Benchmark for Zn3As2 (P42/nmc)

Formation energy: calculated: HSE06+D3 -0.175 eV/atom; BLYP -0.196 eV/atom; DFT-PBEsol -0.096 eV/atom; PBE0 -0.244 eV/atom; DFT-HSE06 -0.239 eV/atom; revPBE -0.14 eV/atom; HSEsol -0.221 eV/atom; optB86b-vdW -0.117 eV/atom; BEEF-vdW, with its ensemble's spread -0.149 eV/atom; DFT (LDA) -0.086 eV/atom; optB88-vdW -0.15 eV/atom; DFT-PBE -0.145 eV/atom; OFR2 -0.168 eV/atom; DFT-r2SCAN -0.22 eV/atom | measured: -136 kJ/mol, or -0.282 eV/atom (formation enthalpy)
Lattice constant a: calculated: optB86b-vdW 8.359 Å; PBE0 8.379 Å; revPBE 8.513 Å; r2SCAN-L 8.359 Å; OFR2 8.268 Å; DFT-PBE 8.441 Å; BLYP 8.654 Å; LAK 8.471 Å; DFT-PBEsol 8.279 Å; DFT-r2SCAN 8.322 Å; DFT (LDA) 8.179 Å; r2SCAN+rVV10 8.279 Å; AM05 8.282 Å; DFT-HSE06 8.391 Å | measured: 8.316 Å (Zn3P2 type); 8.33 Å; 8.32 Å (Zn3P2 type); 8.34 Å (D5_9 type)
Volume: calculated: rev-vdW-DF2 20.71 Å³/atom; PBE+D3 20.09 Å³/atom; DFT-PBE 21.15 Å³/atom; DFT-PBEsol 19.91 Å³/atom; DFT-HSE06 20.78 Å³/atom; PET-OMATPES (a learned potential that was trained on r2SCAN), at its own relaxed structure and not DFT's 20.36 Å³/atom; r2SCAN-L 20.58 Å³/atom; DFT (LDA) 19.19 Å³/atom; DFT-r2SCAN 20.29 Å³/atom; PBE0 20.7 Å³/atom; revTPSS 19.91 Å³/atom; r2SCAN+D3 19.88 Å³/atom; MS2 19.73 Å³/atom; vdW-DF2 24.32 Å³/atom | measured: 20.33 Å³/atom (diffraction)